Calculated properties

With r2SCAN, against HSE06's band edges, we obtain for Na on Cd's site in HgCd2SiO5 (P4/nmm) an acceptor energy level E_A measured from the top of the valence band of 0.68 eV and an ionisation energy of the defect's deepest level with respect to the closer band edge of 0.68 eV.
When Mo3Mg2O8 (P63mc) is measured, the volume is 10.93 Å³/atom (293 K, diffraction). With r2SCAN+rVV10, we obtain for majindeite (Mo₃Mg₂O₈) a mean atomic volume of 10.8 A^3/atom.
With r2SCAN, we obtain for the GaTlLiKF₆ (110) surface (F-43m, No. 216) a specific surface energy of 0.37 J/m².
With r2SCAN, we obtain for NiSr₂Si₂ (P2₁/m, No. 11) a G of 26 GPa and an E of 66 GPa.
Calculations on TeSe₃ (P3₁21, No. 152) with r2SCAN+rVV10 yield a G of 11 GPa and an E of 27 GPa.
Calculations on a neutral Bi monovacancy (VBi) in MgBi₄S₇ (Cm, No. 8) with r2SCAN+rVV10 yield a M_tot(with vacancy) − M_tot(pristine) of 1 μB.
With r2SCAN+rVV10, we obtain for InSmSrSeS₃ (Pnma, No. 62) a density ρ of 4.28 g/cm^3 and an E_compound − E_competing phases of 65 meV per atom.
Calculations on YV₃₁C₃₁H (C2/m, No. 12) with r2SCAN yield a mean atomic volume of 9.1 A^3/atom.